Calculations on hexagonal GaP with DFT-PBE (remark: without LO-TO splitting) yield a highest phonon wavenumber at q = 0 (without LO–TO splitting) of 354 cm^-1. When GaP (zinc blende, F-43m) is measured, the highest zone-centre phonon is 367.3 cm⁻¹ (300 K, Raman scattering). Calculations on hexagonal Na3Sb [P63/mmc, No. 194] with DFT (r2SCAN) (remark: without LO-TO splitting) yield a highest phonon wavenumber at q = 0 (without LO–TO splitting) of 203 cm^-1. Calculations on Sr2PbNbO6 [P4/mmm] with SevenNet-l3i5 (machine-learned potential) (remark: without LO-TO splitting) yield a highest phonon wavenumber at q = 0 (without LO–TO splitting) of 610 cm^-1. Calculations on Cd7HgS6Te2 [P3m1, No. 156] with SevenNet-0 (machine-learned potential) (remark: without LO-TO splitting) yield a highest phonon wavenumber at q = 0 (without LO–TO splitting) of 269 cm^-1.